DFT results

According to r2SCAN+rVV10, KTlHg2S4 (space group I222) has a volume per atom of 27.1 Å³/atom.

At the r2SCAN level, Ho5Th3Os2Al2 (space group F-43m) shows a crystal density of 10.55 g/cm³ and a density of states at the Fermi energy of 0.847 per eV per atom.

According to r2SCAN, Cu2Al2Te3Se (space group C2) has a r2SCAN electronic dielectric constant of 8.25.

According to r2SCAN, the (001) surface of Zr4TiAgIn2 (space group I4/mcm) has a γ_surf of 1.47 J/m².

At the OFR2 level, MgHf2TiN4 (space group P4/mmm) shows a formation energy from the elements of -1.75 eV atom⁻¹.

At the HSE06 level, CsLi2TaSi4O12 (space group C2) shows a computed minimum direct band gap of 6.35 eV.

At the r2SCAN+rVV10 level, Na2Zn7Sn2As8 (space group Pmmn) shows a crystal elongation from the Wulff construction of 1.03, an equilibrium morphology flatness of 2.05, a percentage of total facet area from the dominant form in the equilibrium morphology of 43 %, a ⟨γ⟩_Wulff of 0.60 J/m², a nanoparticle formation energy (size 5 nm) of -0.202 eV atom⁻¹ and an ECS sphericity of 0.85.

According to r2SCAN, the (210) surface of HfO2 (space group Pca21) has a NH3 adsorption energy at a metal or metalloid cation site of -1.61 eV.

At the r2SCAN level, W5Re24 (space group I-43m) shows a magnetic moment per atom of 0.00 μB per atom.

According to HSE06, Ni2Al2Si (space group P-3m1) has a computed energy band gap of 0.00 eV.

According to r2SCAN, Ru5Al6 (space group Immm) has a modulus of rigidity of 94 GPa and an E of 241 GPa.

According to r2SCAN, HfTa2B2C2 (space group P-6m2) has a formation energy from the elements of -0.83 eV atom⁻¹.

According to r2SCAN, the (100) surface of Ba2Ti3O8 (space group Cmmm) has a γ_surf of 0.95 J/m².

At the HSE06 level, cubic strontium manganite shows a computed energy band gap of 1.94 eV. Experimentally, SrMnO3 (4H hexagonal perovskite, P63/mmc) has a band gap of 2.5 eV (film, UV-Vis transmission).

At the HSE06 level, LAMOX (space group P1) shows a computed minimum direct band gap of 4.15 eV and a computed energy gap including spin-orbit interaction of 4.14 eV.

According to r2SCAN, MgBeAl3BO8 (space group Pmn21) has a magnetic moment per atom of 0.00 μB per atom.